{"compound": "zircon-type ZrSiO4", "lab value": "bulk modulus = 233.3 GPa (zircon, 293 K, resonant ultrasound spectroscopy)", "method": "RPBE", "bulk modulus [GPa]": 189}
{"compound": "Ni2In-type MnPtGa", "method": "r2SCAN+rVV10", "cohesive energy [eV atom⁻¹]": 4.86}
{"compound": "cobalt triphosphide skutterudite", "lab value": "volume = 14.33 Å³/atom (diffraction)", "method": "r²SCAN", "V/N [Å³ per atom]": 14.2}
{"compound": "chalcopyrite cadmium germanium arsenide", "lab value": "formation enthalpy = -64.8 kJ/mol", "method": "r2SCAN+D4", "ΔE_f [eV atom⁻¹]": -0.14}
{"compound": "BiSbTeSe2", "space_group": "#160", "lab value": "BiSbTeSe2 (alloy, R-3m): static permittivity = 200 (in the basal plane, Drude-Lorentz fit of far-infrared reflectivity)", "method": "r²SCAN", "static ε_r": 76.8}
{"compound": "CsYTe3O8", "space_group": "#148", "system": "on the r2SCAN structure", "method": "r2SCAN with spin-orbit coupling", "theoretical E_gap [eV]": 3.81}
{"compound": "L21 Ni2ZrAl", "lab value": "a = 6.123 Å (Cu2MnAl type)", "method": "BEEF-vdW", "unit-cell edge length a [Å]": 6.149}
{"compound": "chrome carbide", "space_group": "#62", "lab value": "shear modulus = 182 GPa (polycrystal, ultrasonic interferometry), Young's modulus = 386 GPa (Cr3C2 type), Poisson's ratio = 0.22 (orthorhombic)", "method": "vdW-DF3-opt2", "polycrystalline shear modulus G [GPa]": 175, "isotropic modulus of elasticity E [GPa]": 448, "Poisson's ratio of a randomly oriented polycrystal": 0.277, "c11 [GPa]": 502, "c12 [GPa]": 230, "c13 [GPa]": 244}
{"compound": "Ba3Sr2Ti5O15", "space_group": "#12", "lab value": "Ba0.6Sr0.4TiO3 (alloy, Pm-3m): optical gap = 3.1 eV (ceramic, UV-vis absorption)", "method": "revPBE+D3", "theoretical E_gap [eV]": 1.87}
{"compound": "NaCl-type ytterbium monoselenide", "lab value": "formation enthalpy = -443.9 kJ/mol, or -2.3004 eV/atom (298 K)", "method": "BEEF-vdW", "ΔE_f [eV atom⁻¹]": -1.93}
{"compound": "Pb4Ga4GeS12", "space_group": "#114", "method": "r²SCAN", "cohesive energy [eV atom⁻¹]": 3.68}
{"compound": "CaWO4", "space_group": "I41/a", "method": "HSEsol", "theoretical smallest direct band-gap energy E_g,dir [eV]": 5.78}
{"compound": "Zn3P2S8", "space_group": "#118", "lab value": "a = 7.823, c = 9.053 Å (diffraction)", "method": "RPBE", "unit-cell edge length a [Å]": 8.104, "length of lattice vector c [Å]": 9.297}
{"compound": "Ba6SbB3S12", "space_group": "#14", "lab value": "volume = 25.59 Å³/atom (293 K, diffraction)", "method": "MS2", "V/N [Å³ per atom]": 25.8}
{"compound": "Ba8Sn4S15", "space_group": "Pca21", "method": "BLYP", "remark": "it relaxed far from the starting structure", "unit-cell edge length a [Å]": 29.718, "unit cell dimension b [Å]": 8.982, "length of lattice vector c [Å]": 26.119}
{"compound": "Nd2Zr2O7", "space_group": "Fd-3m", "method": "r2SCAN+rVV10", "remark": "4f levels left out", "theoretical E_gap [eV]": 4.05}
{"compound": "europium(II) fluoride", "space_group": "#225", "lab value": "static permittivity = 7.52 (fluorite, 4 K)", "method": "B3LYP", "static ε_r": 8.9}
{"compound": "Y3Sc2Al3O12", "space_group": "Ia-3d", "lab value": "band gap = 6.0 eV (garnet, 298 K)", "method": "HSE06+D3", "theoretical E_gap [eV]": 6.23}
{"compound": "Tl4CdI6", "space_group": "#128", "lab value": "volume = 37.19 Å³/atom (293 K, diffraction)", "method": "r2SCANh", "V/N [Å³ per atom]": 38.6}
{"compound": "cubic indium(III) oxide", "lab value": "formation enthalpy = -925.27 kJ/mol, or -1.918 eV/atom (298 K)", "method": "HSE06+D3", "ΔE_f [eV atom⁻¹]": -1.71}
{"compound": "D024 TiPd3", "space_group": "P63/mmc", "lab value": "TiPd3 (Pm-3m): volume = 13.94 Å³/atom (diffraction)", "method": "r²SCAN", "V/N [Å³ per atom]": 14.8}
{"compound": "Pb2O3", "space_group": "P21/c", "method": "LDA", "unit-cell edge length a [Å]": 7.480, "unit cell dimension b [Å]": 5.610, "length of lattice vector c [Å]": 7.702, "β [deg]": 112.90}
{"compound": "malayaite (CaSnSiO5)", "lab value": "refractive index = 1.784 (malayaite, at 589 nm, single value given for biaxial mineral)", "method": "LDA", "remark": "of the electrons alone, at long wavelengths", "index of refraction": 1.87, "birefringence δ": 0.0517}
{"compound": "tetragonal Heusler Rh2FeSn", "method": "vdW-DF-cx", "m_spin(Rh) [μ_B]": 0.37, "m_spin(Fe) [μ_B]": 3.10}